Computed values

24R-carborundum (R3m), under uniaxial strain of +1.5% in the [11-20] direction, other dimensions fixed by GGA-PBE => E_strain 3.322 meV atom⁻¹, uniaxial stress (+ tensile, − compressive) 6.951 GPa
In2GaSbAs2 (P3m1) by GGA-PBEsol => volume 29 Å3/atom
cubic K3Bi (Fm-3m) by GGA-PBEsol => volume 39 Å3/atom; vs measured: K3Bi (P63/mmc): volume = 45.17 Å³/atom (diffraction)
ZrSiC2 (P63mc), +2.4% biaxial strain in the (0001) plane by GGA-PBE => electron effective mass m* 0.53 m_e
Cd2SeTe (R-3m), under uniaxial strain of +2.4% in the [0001] direction, other dimensions fixed by WC => electronic density of states near the Fermi level (within about 0.2 eV) 0.311 states/eV per atom, average Fermi velocity 4.902 10⁵ m/s
MnI2 (P4/mmm) by LDA (remark: not the ground state; doubtful) => electronic density of states near the Fermi level (within about 0.2 eV) 0.489 states/eV per atom, spin polarisation of the electronic states near the Fermi level -61.23 %
β-gallium(III) nitride, uniaxial strain ε = +2.25% along [001] by GW (G₀W₀@PBE) => calculated lowest direct band-gap energy E_dir 2.295 eV; vs measured: unstrained GaN (zinc-blende, F-43m): band gap = 3.27 eV (approximate value)
Sn3SiS8 (R-3m) by LDA => ΔEf -0.5 eV/atom